Computed values

VCsSe₂ (No. 15), moments aligned ferromagnetically
functional: AM05
net moment: 0.10 μB per atom

FeTiN (No. 129), moments aligned ↑↑↓↓
functional: MS1
net moment: 0.00 μB per atom

Co₂Fe₄Ti₇ (No. 12), at p = 3 GPa
functional: DFT-PBEsol
net moment: 0.23 μB per atom

Heusler TiCo2Sn (Fm-3m)
functional: DFT-PBEsol
net moment: 0.50 μB per atom
observed: saturation moment per atom 0.5275 μB

AlCoRuTa (No. 47), at the lattice parameters of TaRuCoCu
functional: DFT (r2SCAN)
net moment: 0.00 μB per atom

Ni₂Pd (No. 164), biaxially strained by -0.75% in the (0001) plane
functional: rSCAN
net moment: 0.62 μB per atom

NiPd₃Mn₂ (No. 12), uniaxially strained by -1.6% along [010]
functional: AM05
net moment: 1.53 μB per atom

Ga₈RuU₂ (No. 123), ε = +2.4% along [001], all other strain components zero
functional: PBEsol+SOC
remark: not the ground state; doubtful
net moment: 0.24 μB per atom

Fe7Pt2Pd5 (P4/mmm), on the lattice of Fe7Pt2Ni5
functional: TASK
net moment: 1.71 μB per atom

RuCaBa₂O₆ (No. 87)
functional: DFT (LDA)
remark: not the ground state
net moment: 0.16 μB per atom

Co₄Zr₃Ta (No. 47)
functional: DFT-PBEsol
net moment: 0.09 μB per atom

VTe2 (Pnnm), on the lattice of MnTe2
functional: hybrid DFT (HSE06)
net moment: 0.00 μB per atom

K2NiCl4 (I4/mmm)
functional: DFT (LDA)
net moment: 0.07 μB per atom

Cu4As6N12O (I-43m), at 6 GPa
functional: hybrid DFT (HSE06)
net moment: 0.17 μB per atom

Mn₃VTe₈ (No. 166)
functional: SCAN+rVV10
net moment: 0.89 μB per atom

fcc cobalt metal
functional: DFT-PBEsol
net moment: 1.61 μB per atom
observed: saturation moment per atom 1.8 μB (fcc)